First-principles data

When CaPPb2Sb [P3m1] is calculated with PBE, the volume is 31.9 Å^3/atom.

When the sodium lithium manganese oxide Na13LiMn2O9 [P3] is calculated with PBE+U, the formation energy from the elements is -1.59 eV per atom.

We ran SevenNet-0 (machine-learned potential) on Ni3O6Te [R3] and found that its volume is 10.7 Å^3/atom. When it is measured, the volume is 10.34 Å³/atom (diffraction).

We ran PBEsol on Mg3S3SeZn [Pmm2] (biaxially strained by -1% in the (001) plane) and found that its ε_s is 7.4.

When the tungsten molybdenum chromium nitride W2Mo5CrN8 [Pm] is calculated with MS2, the density of states within about 0.4 eV of the Fermi energy is 0.388 states/eV per atom.

When the indium gallium phosphide In2GaP3 [Imm2] is calculated with PET-OMat-S (machine-learned potential), the volume is 24.5 Å^3/atom.

When a freestanding sheet of ordered Cd0.75Zn0.25I2 is calculated with HSE06@PBE, the EA is 3.44 eV.

When ReSeTe [P-3m1] is calculated with PBE+D3(BJ), the bulk modulus is 43 GPa.

When LuIn2GaO6 [P-6m2] is calculated with r2SCAN (remark: without LO-TO splitting), the highest Γ-point phonon frequency is 689 cm-1.

We ran HSE06@PBE on the magnesium cadmium zinc oxide MgCdZn2O4 [Amm2] and found that its calculated band gap is 2.23 eV.

When NNbO [I4_1md] is calculated with WC, the volume is 13.1 Å^3/atom. In experiments on NNbO (P21/c), the volume is 10.65 Å³/atom (diffraction).

When IF3 [Cmc21] is calculated with r2SCAN+rVV10 (remark: doubtful), the electron band mass is 1.80 m_e.

We ran PBE+D3(BJ) on WMoS2Se2 [P-6m2] (-3% biaxial strain in the (0001) plane) and found that its min. optical phonon freq. at Γ (imag. as negative) is 32.09 cm-1, its average electronic part of the relative permittivity is 13.20 and its static refractive index n(0) averaged over directions is 3.633.

We ran rigid-ion Morse (force field) on O3SiZn [R32] and found that its min. optical phonon freq. at Γ (imag. as negative) is 146.1 cm-1.

When IrCu intermetallic [P-6m2] is calculated with PBE, the min. optical phonon freq. at Γ (imag. as negative) is 96.56 cm-1.

We ran PBE+rVV10L on Ti2TaMoCo8 intermetallic [P3m1] and found that its magnetization M is 0.40 μB/atom.

When GeK2O4Pb [C2] is calculated with SevenNet-0+D3(BJ) (machine-learned potential), the G_VRH is 14.19 GPa, the Young's modulus (Voigt–Reuss–Hill average) is 37.57 GPa, the Poisson's ratio from the Hill-averaged bulk and shear moduli is 0.324, the polycrystalline longitudinal elastic wave velocity v_l is 3.309 km/s, the polycrystalline transverse sound velocity is 1.689 km/s and the Debye temperature Θ_D from the average sound velocity is 216.5 K.

When AsGa2InSb2 [I-4m2] is calculated with PET-MAD-S 1.6 (machine-learned potential) (remark: without LO-TO splitting), the highest Γ-point phonon frequency is 185 cm-1.

We ran PBE+D3(BJ) on ordered GaSe0.75S0.25 [P3m1] and found that its volume is 23.9 Å^3/atom.

We ran LDA on AsIn4N3 [P-43m] (uniaxial [111] strain of +2.25%) (remark: without LO-TO splitting) and found that its highest Γ-point phonon frequency is 480 cm-1.

When the sodium niobium oxide NaNbO2 [P6_3/mmc] is calculated with PBE, the elastic tensor component C33 is 283.7 GPa and the elastic tensor component C44 is 46.11 GPa.

We ran r2SCAN on the titanium tungsten tantalum carbide TiWTaC3 [C2/c] and found that its density of states within about 0.4 eV of the Fermi energy is 0.340 states/eV per atom.

When NiAs-type AlAs [P6_3/mmc] is calculated with PET-OMat-S (machine-learned potential) (remark: without LO-TO splitting), the highest Γ-point phonon frequency is 325 cm-1. In the lab, AlAs (zinc blende, F-43m) shows a highest zone-centre phonon of 363 cm⁻¹ (Raman).

We ran r2SCAN+D4 on AlB7P8 [Pmm2] and found that its electron band mass is 0.33 m_e.

We ran PBEsol on theta-CuGa2 (remark: without LO-TO splitting) and found that its highest Γ-point phonon frequency is 257 cm-1.

When CN2Nb3 [P-3m1] is calculated with MACE-MPA-0 (machine-learned potential), the min. optical phonon freq. at Γ (imag. as negative) is -52.37 cm-1.

When the scandium bismuth iron oxide ScBi2FeO6 [R3] (uniaxial [0001] strain of -0.75%) is calculated with PBE (remark: not the ground state), the maximum local spin moment is 4.137 Bohr magnetons.

When a freestanding sheet of ordered Zr0.5Ti0.5Se2 (+1% equibiaxial in-plane strain) is calculated with GFN1-xTB (tight binding), the density of states within about 0.2 eV of the Fermi energy is 0.582 states/eV per atom, the strain-induced change in total energy is 1.201 meV per atom and the mean in-plane stress (σ_xx + σ_yy)/2 (negative in compression) is 0.415 N/m.

We ran r2SCAN on AsInO4 [Cmmm] and found that its formation energy from the elements is -1.44 eV per atom. As measured, AsInO4 (phase not stated) has a formation enthalpy of -233.8 kcal/mol (298 K).

When the palladium boride Pd5B [I4/mmm] is calculated with PBE, the formation energy from the elements is -0.08 eV per atom.

When Mg2SO [P4/mmm] is calculated with PET-MAD-S 1.6+D3(BJ) (machine-learned potential), the volume is 13.6 Å^3/atom.

When Pb2TiSnO6 [I4mm] is calculated with MACE-MPA-0 (machine-learned potential), the formation energy from the elements is -2.01 eV per atom.